## AlB2-type HfB2 [P6/mmm], +1.6% biaxial strain in the (0001) plane
PBEsol results
volume: 10.0 Å³/atom
experiment: unstrained HfB2 (P6/mmm): volume 9.90 Å³/atom (diffraction)

## RbCdF3 [Pm-3m]
RPBE results
volume: 19.1 Å³/atom

## monoclinic Co₂Ni₂SiGe [Pm, no. 6], uniaxial strain ε = +0.75% along [001]
PBEsol results
volume: 10.9 Å³/atom

## delta′-Ti₂N [I4₁/amd, no. 141], (001) plane strained biaxially by +2%
PBEsol results
volume: 12.7 Å³/atom
experiment: unstrained Ti2N (I41/amd): volume 12.58 Å³/atom (diffraction)

## TaSbO5 [Pm], at 6 GPa
PET-OMat-S (machine-learned potential) results
volume: 13.6 Å³/atom

## monoclinic KNaH₂Te₂ [Pm, no. 6]
PET-MAD-S 1.6 (machine-learned potential) results
volume: 27.4 Å³/atom

## rhombohedral NiCu₃ [R3̄m, no. 166]
LDA results
volume: 10.6 Å³/atom

## AlB7As8 [Fmm2]
r2SCAN+D3(BJ) results
volume: 19.3 Å³/atom

## monoclinic La₂Pd₂ZnSn [Pc, no. 7], (100) plane strained biaxially by +1.2%
PBEsol results
volume: 22.8 Å³/atom

## CuBiS2 [R3m]
LDA results
volume: 22.0 Å³/atom
experiment: CuBiS2 (Pnma): volume 21.81 Å³/atom (diffraction)

## tetragonal BaAl₄ [I4/mmm, no. 139]
revPBE results
volume: 24.0 Å³/atom

## MgI2 [R-3m]
LDA results
volume: 32.3 Å³/atom
experiment: MgI2 (P-3m1): volume 34.18 Å³/atom (150 K, diffraction)

## monoclinic GeSi₂O₆ [C2, no. 5], (001) plane strained biaxially by +0.5%
rigid-ion Morse (force field) results
volume: 13.9 Å³/atom

## orthorhombic SrPbTi₂O₆ [Pmm2, no. 25]
r2SCAN results
volume: 12.4 Å³/atom

## trigonal MoSSe [P3̄m1, no. 164]
SevenNet-l3i5+D3(BJ) (machine-learned potential) results
volume: 18.4 Å³/atom

## VSSe [P63mc]
PBE+D3(BJ) results
volume: 17.8 Å³/atom